{"compound": "MoW13Ta14O76Te", "space_group": "R3", "method": "r2SCAN+rVV10", "volume [Å³ per atom]": 15.6}
{"compound": "Ni2Co9Si26", "space_group": "P-3m1", "method": "DFT-r2SCAN", "volume [Å³ per atom]": 13.2}
{"compound": "V11IrMg6O36", "space_group": "Cm", "system": "non-spin-polarized", "method": "DFT-r2SCAN", "volume [Å³ per atom]": 11.2}
{"compound": "Li5ScF8", "space_group": "P4332", "method": "DFT-r2SCAN", "volume [Å³ per atom]": 10.3}
{"compound": "LaTh2ON3", "space_group": "Pnma", "method": "r2SCAN+rVV10", "volume [Å³ per atom]": 16.8}
{"compound": "ReNb3AgY11O28", "space_group": "P1", "method": "DFT-HSE06", "volume [Å³ per atom]": 13.3}
{"compound": "HgPt4La", "space_group": "Cmmm", "method": "DFT-r2SCAN", "volume [Å³ per atom]": 19.7}
{"compound": "ordered PtSe0.5S0.5", "space_group": "P-4m2", "method": "DFT-HSE06", "volume [Å³ per atom]": 20.1}
{"compound": "ScBiO4", "space_group": "P2/c", "method": "r2SCAN+rVV10", "volume [Å³ per atom]": 12.5}
{"compound": "ordered In0.5Ga0.25Al0.25As", "space_group": "I-4", "method": "DFT-HSE06", "volume [Å³ per atom]": 25.5}
{"compound": "SiSe2", "space_group": "P21/c", "method": "r2SCAN+D4", "volume [Å³ per atom]": 26.9, "measured": "SiSe2 (Ibam): volume 28.25 Å³/atom (diffraction)"}
{"compound": "CoHfSi", "space_group": "Pnma", "method": "DFT-r2SCAN", "volume [Å³ per atom]": 14.3}